{"compound": "trigonal YInAlN3", "space_group": "P3m1, trigonal", "system": "(0001) biaxial strain, ε∥ = -3%, ε⊥ = 0", "method": "WC", "calculated band gap [eV]": 1.32}
{"compound": "bcc Nb", "experiment": "longitudinal speed of sound 5068 m/s (293 K), transverse speed of sound 2100 m/s (bcc), Debye temperature 277 K (calorimetric, low-temperature specific heat)", "method": "PET-MAD-S 1.6 (machine-learned potential)", "longitudinal speed of sound in a polycrystal [km/s]": 3.720, "transverse speed of sound in a polycrystal [km/s]": 0.964, "elastic Debye temperature [K]": 124.4}
{"compound": "cubic Yb3SnO", "space_group": "Pm-3m, cubic", "experiment": "volume 22.63 Å³/atom (diffraction)", "method": "r2SCAN+rVV10", "volume [Å³/atom]": 21.2}
{"compound": "tetragonal MgSnZn2O4", "space_group": "P-42m, tetragonal", "system": "uniaxial [001] strain of +1.6%", "method": "mBJ", "remark": "doubtful", "hole mass (harmonic mean over directions) [m_e]": 2.001}
{"compound": "trigonal Al2SbAs", "space_group": "P3m1, trigonal", "method": "PBE", "density [g/cm³]": 3.893, "mean distance to the nearest neighbour [Å]": 2.544, "lattice constant a [Å]": 4.215, "lattice constant c [Å]": 6.948, "mean distance from the Al site to its 4 nearest neighbours [Å]": 2.591}
{"compound": "tetragonal La2PbS4", "space_group": "I-42d, tetragonal", "system": "uniaxial [110] strain of +3%", "method": "PET-MAD-S 1.6+D3(BJ) (machine-learned potential)", "volume [Å³/atom]": 24.3}
{"compound": "orthorhombic PbAl2HfO6", "space_group": "Imm2, orthorhombic", "method": "revPBE", "hole mass (harmonic mean over directions) [m_e]": 1.270}
{"compound": "rhombohedral Sc3AlO6", "space_group": "R3, rhombohedral", "method": "GW (G0W0 from PBEsol)", "calculated smallest direct gap [eV]": 6.816}
{"compound": "beta-Si3N4", "space_group": "P63/m", "experiment": "formation enthalpy -828 kJ/mol (powder, 298.15 K, fluorine combustion calorimetry)", "method": "PET-OMat-S (machine-learned potential)", "formation energy [eV/atom]": -1.16}
{"compound": "hexagonal CdSe", "system": "uniaxial [0001] strain of +3%", "method": "bond-order (force field)", "remark": "without LO-TO splitting", "highest zone-center phonon [cm-1]": 224}
{"compound": "Cd2SnO4", "space_group": "Fd-3m", "method": "PBE+D3(BJ)", "remark": "doubtful: it includes the strain energy of another functional's geometry", "energy relative to the Imma structure [meV/atom]": 83.73}
{"compound": "trigonal Ag2ZnSiH8", "space_group": "P3m1, trigonal", "method": "optB88-vdW", "calculated band gap [eV]": 0.00}
{"compound": "monoclinic PtPdF8", "space_group": "C2, monoclinic", "system": "uniaxial [100] strain of -0.5%", "method": "PBE", "remark": "doubtful: the k-points may have missed a band edge, or a crossing of bands", "electron effective mass [m_e]": 3.76}
{"compound": "hexagonal Rb5AuSe3", "space_group": "P-62m, hexagonal", "method": "r2SCAN+D3(BJ)", "remark": "doubtful", "hole mass (harmonic mean over directions) [m_e]": 2.756}
{"compound": "In3Ga2Al2As7", "space_group": "R3m", "system": "-1% biaxial strain in the (0001) plane", "method": "PBEsol", "energy relative to the unstrained cell [meV/atom]": 2.206, "mean in-plane stress, positive in tension [GPa]": -1.384}
{"compound": "tetragonal Ni3Cu", "space_group": "I4/mmm, tetragonal", "method": "EAM (force field)", "volume [Å³/atom]": 11.3}
{"compound": "monoclinic GaAl2N3", "space_group": "Cm, monoclinic", "system": "under uniaxial strain of -3.6% in the [100] direction, other dimensions fixed", "method": "PBE", "hole mass (harmonic mean over directions) [m_e]": 0.638, "energy relative to the unstrained cell [meV/atom]": 15.91, "uniaxial stress, positive in tension [GPa]": -12.92}
{"compound": "monoclinic In3AuSn", "space_group": "Cm, monoclinic", "system": "(001) biaxial strain, ε = -2.4%", "method": "PBEsol", "density of states within about 0.2 eV of the Fermi level [states/eV per atom]": 0.385, "mean in-plane stress, positive in tension [GPa]": -0.900}
{"compound": "monoclinic W2Mo2Se3Te5", "space_group": "Pm, monoclinic", "system": "(001) biaxial strain, ε = +0.75%", "method": "r2SCAN+D3(BJ)", "lattice constant a [Å]": 6.187, "lattice constant b [Å]": 3.446, "lattice constant c [Å]": 13.63, "density [g/cm³]": 8.200, "mean distance to the nearest neighbour [Å]": 2.651, "shortest distance from Mo to its first shell of neighbours [Å]": 2.529}
{"compound": "trigonal WSiC2", "space_group": "P3m1, trigonal", "method": "r2SCAN", "remark": "doubtful: it includes the strain energy of another functional's geometry", "formation energy [eV/atom]": 0.19}
{"compound": "trigonal In6Al2P7As", "space_group": "P3m1, trigonal", "system": "in the Ga6Al2P7As lattice", "method": "r2SCAN", "hole mass (harmonic mean over directions) [m_e]": 0.361}
{"compound": "Ni3Ag3Sn2", "space_group": "P4mm", "system": "+4.5% shear strain between [110] and [001]", "method": "r2SCAN", "density of states within about 0.2 eV of the Fermi level [states/eV per atom]": 0.542}
{"compound": "cubic perovskite PbSnO3", "method": "mBJ", "electron effective mass [m_e]": 0.31}
{"compound": "FeTaO4", "space_group": "Cmmm", "experiment": "FeTaO4 (P42/mnm): ordered moment 2.96 μB (for Fe, 77 K)", "method": "PBEsol", "remark": "not the ground state", "density of states within about 0.2 eV of the Fermi level [states/eV per atom]": 0.254, "spin polarisation near the Fermi level [%]": -61.99, "largest spin moment on one atom [μB]": 3.925, "energy relative to the P21/c structure [meV/atom]": -8.43}